{"formula": "Hf2Au3", "sg": "I4/mmm", "case": "(110) surface, 4.9 Å film", "xc": "DFT-HSE06", "WF [eV]": 4.30}
{"formula": "SrRuO3", "sg": "P63/mmc", "measured": "SrRuO3 (Pnma): volume = 12.08 Å³/atom (diffraction)", "xc": "DFT-PBEsol", "remark": "doubtful", "V/N [A^3/atom]": 12.4}
{"formula": "(10-10) MgS surface", "sg": "P6_3mc", "case": "slab thickness = 10.4 Å", "xc": "DFT-r2SCAN", "avg. NN distance rNN [Å]": 2.362, "distance between the top and bottom atomic planes of the slab [Å]": 10.10, "minimum interatomic distance [Å]": 2.257}
{"formula": "Pb2SeO4F2", "sg": "C2/c", "measured": "a = 14.078, b = 4.627, c = 8.863 Å (powder diffraction refinement, on the paper's own axes)", "xc": "DFT-HSE06", "cell length a [Å]": 14.29, "unit cell dimension b [Å]": 4.678, "c-axis lattice parameter [Å]": 8.851}
{"formula": "MgLaCuP2", "sg": "P3m1", "case": "(11-20) surface, 4.1 Å film", "xc": "DFT-HSE06", "theoretical energy gap [eV]": 1.90}
{"formula": "(11-20) Hf4InC2As surface", "sg": "P-6m2", "case": "slab thickness = 5.0 Å", "xc": "DFT-HSE06", "density of states N(E) averaged over approximately EF ± 0.2 eV [states/eV per atom]": 0.326}
{"formula": "CuBiO3", "sg": "P2_1/c", "xc": "r2SCAN+D3(BJ)-ATM", "theoretical smallest direct gap [eV]": 0.960}
{"formula": "CrMn2Ga", "sg": "P4/mmm", "xc": "DFT-PBEsol", "remark": "doubtful", "magnetization M [Bohr magnetons per atom]": 0.20}
{"formula": "Sr4PbS5", "sg": "I4/mmm", "xc": "DFT-r2SCAN", "cell length a [Å]": 4.262, "c-axis lattice parameter [Å]": 30.17}
{"formula": "GaAl2PSb2", "sg": "Cm", "case": "neutral Sb on the P site, 30-atom supercell", "xc": "DFT-r2SCAN", "remark": "doubtful: the k-points may have missed a band edge, or a crossing of bands", "theoretical largest spacing between adjacent energy levels near the Fermi level [eV]": 1.111, "theoretical HOMO-LUMO energy gap ΔEHL [eV]": 1.111}
{"formula": "CuZnP2O7", "sg": "C2", "xc": "DFT-HSE06", "remark": "doubtful", "theoretical largest spacing between adjacent energy levels near the Fermi level [eV]": 3.523}
{"formula": "In3Ga4P4As3", "sg": "R3m", "case": "Sn on the P site (next to 4 In), 1 in every 12 substituted", "xc": "DFT-HSE06", "theoretical largest spacing between adjacent energy levels near the Fermi level [eV]": 0.304, "theoretical HOMO-LUMO energy gap ΔEHL [eV]": 0.000}
{"formula": "ordered W0.125Mo0.875", "sg": "R-3m", "case": "Nb on the Mo site (site 1 of 3), 1 in every 28 substituted", "xc": "DFT-r2SCAN", "density of states N(E) averaged over approximately EF ± 0.4 eV [states/eV per atom]": 0.571}
{"formula": "Ge7SSe3Te3", "sg": "Cm", "case": "Al on the Ge site (site 2 of 7), 1 in every 28 substituted", "xc": "DFT-HSE06", "remark": "doubtful: it includes the strain energy of another functional's geometry", "substitution energy [eV]": -0.20}
{"formula": "Cs2InCrI6", "sg": "Fm-3m", "xc": "DFT (LDA)", "remark": "not the ground state", "maximum atom-resolved spin moment [Bohr magnetons]": 3.449}
{"formula": "WNi6Cu5", "sg": "Cmmm", "xc": "DFT-r2SCAN", "E_f [eV atom⁻¹]": 0.04}
{"formula": "TaSn2S4Se2", "sg": "C2/m", "case": "neutral Ta on the Sn site, pure-element reservoirs, 27-atom supercell", "xc": "vdW-DF", "remark": "doubtful: it includes the strain energy of another functional's geometry", "E_f [eV]": -2.23}
{"formula": "CaPb2Br6", "sg": "C2/m", "xc": "GLLB-SC", "theoretical energy gap [eV]": 5.40}
{"formula": "(001) CaFeGe2O6 surface", "sg": "C2/c", "case": "slab thickness = 7.8 Å", "xc": "DFT-r2SCAN", "theoretical energy gap [eV]": 0.73}
{"formula": "CdSn4Te5", "sg": "I4/m", "xc": "DFT-r2SCAN", "V/N [A^3/atom]": 31.4}
{"formula": "Zr2TiS6", "sg": "P-3m1", "case": "neutral Cu interstitial, pure-element reservoirs, 36-atom supercell", "xc": "rVV10", "E_f [eV]": 0.18}
{"formula": "La2RhPtP2", "sg": "P-6m2", "xc": "r2SCAN+D3(BJ)", "density of states N(E) averaged over approximately EF ± 0.2 eV [states/eV per atom]": 0.299}
{"formula": "NaLiZnO2", "sg": "C2/m", "case": "(100) surface, 5.3 Å film", "xc": "r2SCAN+D3(BJ)", "specific surface energy [J/m2]": 0.74}
{"formula": "Pb4CdSTe4", "sg": "C2/m", "case": "neutral Te vacancy defect (next to 3 Cd and 3 Pb), 30-atom supercell", "xc": "DFT (LDA)", "theoretical HOMO-LUMO energy gap ΔEHL [eV]": 0.102}
{"formula": "La4CoSnBi", "sg": "P21/m", "case": "neutral La vacancy (next to 2 Bi, 1 Co, 4 La and 3 Sn), 28-atom cell", "xc": "DFT-PBEsol", "remark": "doubtful: it relaxed to a cell whose proportions differ from the given one's by over 8%", "density of states N(E) averaged over approximately EF ± 0.4 eV [states/eV per atom]": 0.674}
{"formula": "(100) Ti6C2N surface", "sg": "P4_2/mnm", "case": "slab thickness = 5.0 Å", "xc": "DFT-HSE06", "WF [eV]": 2.94}
{"formula": "ordered In0.5Ga0.5Te", "case": "neutral In on the Ga site in a sheet, 36-atom supercell", "xc": "DFT-PBEsol", "theoretical largest spacing between adjacent energy levels near the Fermi level [eV]": 1.415, "theoretical HOMO-LUMO energy gap ΔEHL [eV]": 1.415}
{"formula": "Zr2Ti2CrN5", "sg": "R3m", "case": "neutral Ti vacancy (site 1 of 2), 40-atom cell", "xc": "DFT-r2SCAN", "density of states N(E) averaged over approximately EF ± 0.4 eV [states/eV per atom]": 0.294, "spin polarization near EF [%]": -5.45, "net spin magnetic moment per cell [Bohr magnetons]": 10.44, "maximum atom-resolved spin moment [Bohr magnetons]": 2.496}
{"formula": "TiPt6Ga", "sg": "P4/mmm", "case": "neutral He interstitial, pure-element reservoirs, 32-atom supercell", "xc": "DFT-HSE06", "remark": "doubtful: it includes the strain energy of another functional's geometry", "E_f [eV]": 4.12}
{"formula": "LiFePO4", "sg": "Cmcm", "case": "neutral O vacancy (3-fold site), 28-atom cell, from the pure elements", "xc": "vdW-DF-C09", "remark": "doubtful: it includes the strain energy of another functional's geometry", "E_f [eV]": 4.53}
{"formula": "(100) TiMo2Al2 surface", "sg": "P4/mbm", "case": "slab thickness = 6.7 Å", "xc": "DFT-r2SCAN", "WF [eV]": 4.22}
{"formula": "ordered SnS0.75SeTe0.25", "sg": "R3m", "case": "neutral Te on the Sn site (next to 3 S and 3 Se), pure-element reservoirs, 24-atom supercell", "xc": "PBEsol+D3(BJ)", "remark": "doubtful: it includes the strain energy of another functional's geometry", "E_f [eV]": 1.29}